MACE-MPA-0 (machine-learned potential) run on ordered Sc4.5Al1.5N in P-3m1, (0001) plane strained biaxially by -1.5% finished: energy relative to the unstrained cell = 5.469 meV/atom, mean in-plane stress, positive in tension = -3.199 GPa
DFT (PBEsol) run on Zr2PtCo3Si4 in P-4m2 finished: bulk modulus = 203 GPa
HSE06 hybrid DFT run on In4Al2NSb5 in Pm (remark: doubtful: it includes the strain energy of another functional's geometry) finished: energy of formation = 0.0 eV/atom
SevenNet-0 (machine-learned potential) run on PtCo5Ni4 in P3m1 (remark: without LO-TO splitting) finished: top optical phonon = 294 cm-1
DFT-LDA run on rhombohedral lanthanum orthochromite (remark: doubtful: it includes the strain energy of another functional's geometry) finished: energy of formation = -3.1 eV/atom; vs measured: LaCrO3 (Pnma): formation enthalpy -1536 kJ/mol (298.15 K, from solid-state cell emf measured at 875-1175 K)
PET-OMat-S (machine-learned potential) run on zinc aluminate spinel in Fd-3m, under uniaxial strain of +1% in the [110] direction finished: energy relative to the unstrained cell = 0.826 meV/atom, uniaxial stress, positive in tension = 2.724 GPa
PET-OMAD-S (machine-learned potential) run on AlInNSb in Pmc21 finished: lowest optical phonon at the zone centre (negative if imaginary) = -77.58 cm⁻¹
r2SCAN meta-GGA run on CoMn7 in I4/mmm (remark: doubtful: it includes the strain energy of another functional's geometry) finished: energy of formation = 0.2 eV/atom